Compound & Space group & System & measured & Theory & Remark & Result \\
\hline
C$_3$H$_5$N$_3$O$_8$ & Cmc2$_1$ & - & volume 10.48 Å³/atom (293 K, diffraction) & PET-OMat-S+D3(BJ) (machine-learned potential) & - & mean atomic volume 10.5 A^3/atom \\
YSc$_2$In$_2$N$_5$ & R3m & uniaxial strain ∥ [0001]: +1% & - & MACE-MPA-0 (machine-learned potential) & - & strain energy 1.238 meV/atom; longitudinal stress in uniaxial tension (+) or compression (−) 3.104 GPa \\
C$_7$H$_8$S & P2$_1$ & (010) plane strained biaxially by +3.6%, remaining dimensions unchanged & - & HSE06+D3(BJ) & - & electron effective mass 1.34 m0 \\
RbCrVCl$_6$ & P$\bar{3}$1m & - & - & r²SCAN & - & crystal density 2.613 g/cm3; mean distance to the closest neighbouring atom 2.515 Å; a 6.294 Å; c 14.86 Å \\
SrTiIrAl & F$\bar{4}$3m & - & - & LDA & - & B$_0$ 124 GPa \\
SrAuAl2Ge & I4mm & at 0.5 GPa & - & PET-MAD-S 1.6 (machine-learned potential) & - & mean atomic volume 20.8 A^3/atom \\
MnPt$_3$Ni$_4$ & P4/mmm & (001) in-plane biaxial strain of -1% & - & r²SCAN & not the ground state & mean atomic volume 12.9 A^3/atom \\
Ba$_3$BiO & Pm$\bar{3}$m & (111) in-plane biaxial strain of -1% & - & PBEsol & - & near-Fermi-level density of states (DOS, window half-width ≈ 0.2 eV) 0.506 states/eV per atom; strain energy 1.672 meV/atom; half-trace of the in-plane stress tensor (compression negative) -0.823 GPa \\
CrSe & P6$_3$/mmc & - & - & r²SCAN & - & heat of formation -0.69 eV atom⁻¹ \\
alpha-Mg$_2$C$_3$ & - & - & - & HSE06 & - & electron effective mass 0.44 m0 \\
CuF3 & C2/m & +3% shear strain between [010] and [001] & - & HSE06+D3(BJ) & - & k (589 nm) 0.000 \\
BaAl$_4$O$_7$ & C2/c & uniaxial strain ∥ [001]: +1.2% & - & PBEsol & - & strain energy 0.899 meV/atom; longitudinal stress in uniaxial tension (+) or compression (−) 1.909 GPa \\
Mn2AlB2 MAB phase & Cmmm & -2% uniaxial strain along [001] & unstrained Mn2AlB2 (Cmmm): ordered moment 0.71 μB (for Mn, 1.6 K, neutron powder diffraction) & HSE06 & - & near-Fermi-level density of states (DOS, window half-width ≈ 0.2 eV) 0.101 states/eV per atom; electron spin polarization in an energy window around E$_F$ 99.00 %; max. atomic spin moment m$_s$ 0.617 μB; strain energy 6.384 meV/atom; longitudinal stress in uniaxial tension (+) or compression (−) -11.85 GPa \\
In5Ga3Se7S & P3m1 & +0.8% biaxial strain in the (0001) plane & - & HSE06+D3 & - & a 3.929 Å; c 33.68 Å; crystal density 5.046 g/cm3; mean distance to the closest neighbouring atom 2.565 Å; d$_{min}$(Se–first shell) 2.509 Å; d$_{max}$ from Se to its first coordination shell 2.617 Å \\
Na$_2$N$_2$F & C2/m & - & - & PET-MAD-S 1.6 (machine-learned potential) & - & lowest q = 0 optical phonon frequency ν$_{opt}$ (minus sign if imaginary) 165.9 cm-1 \\
CsK2InBr4 & I4/mmm & - & - & GLLB-SC & - & electron effective mass 0.60 m0 \\
CaCu$_2$Al & R$\bar{3}$m & - & - & LDA & - & elastic tensor component C$_{13}$ 22.39 GPa; elastic tensor component C$_{33}$ 82.52 GPa; elastic tensor component C$_{44}$ 19.17 GPa; isotropic Poisson ratio (VRH) 0.265; longitudinal sound velocity v$_l$ (polycrystalline) 5.038 km s⁻¹; speed of sound (shear waves, polycrystal) 2.847 km s⁻¹ \\
Cu$_2$CdO$_4$ & I4$_1$/a & (001) plane strained biaxially by +3%, remaining dimensions unchanged & - & SCAN0 & - & theoretical direct gap E$_g$,dir 2.663 eV \\
PtNiCu2Al6 & P3m1 & +1% biaxial strain in the (0001) plane & - & EAM (force field) & - & mean atomic volume 16.1 A^3/atom \\
Rb$_4$ZrTiSb$_4$ & I222 & - & - & LDA & doubtful: it includes the strain energy of another functional's geometry & heat of formation -0.42 eV atom⁻¹ \\
La$_{12}$PdAuIn$_4$ & P$\bar{6}$2m & - & - & optPBE-vdW & - & mean atomic volume 32.3 A^3/atom \\
ZrTa$_2$CrC$_4$ & R3m & - & - & PBEsol & - & mean atomic volume 10.7 A^3/atom \\
InAl$_3$AsSb$_3$ & Amm2 & - & - & TM & - & mean atomic volume 28.6 A^3/atom \\
Ba$_6$AlBiSb & P$\bar{6}$ & - & - & HSE06 & - & theoretical band gap 0.00 eV \\
Mg$_4$Hg$_2$STe$_5$ & P3m1 & 1 GPa & - & rSCAN & - & near-Fermi-level density of states (DOS, window half-width ≈ 0.4 eV) 0.256 states/eV per atom \\
BiF$_3$ & P6$_3$/mmc & 5 GPa & - & TASK & - & theoretical band gap 7.03 eV \\
Pb3Cd2S5 & I4/mmm & -0.75% biaxial strain in the (100) plane & - & r²SCAN+rVV10 & - & theoretical band gap 0.73 eV \\
CdMg4SeTe4 & Imm2 & - & - & PBEsol & - & heat of formation -0.79 eV atom⁻¹ \\
Ga3Al5N7As & R3m & - & - & r²SCAN & - & near-Fermi-level density of states (DOS, window half-width ≈ 0.4 eV) 0.084 states/eV per atom \\
La$_2$Ni$_3$MnGe$_4$ & P$\bar{4}$m2 & - & - & PBEsol & without LO-TO splitting & ω$_{max}$(Γ) 253 cm-1 \\
PbHgSeTe & P3m1 & lattice parameters set to CdHgSeTe values & - & PBEsol & - & near-Fermi-level density of states (DOS, window half-width ≈ 0.4 eV) 0.328 states/eV per atom \\
BiCrCl$_6$ & C2 & lattice parameters set to BiCrBr$_6$ values & - & rVV10 & - & electron effective mass 2.46 m0 \\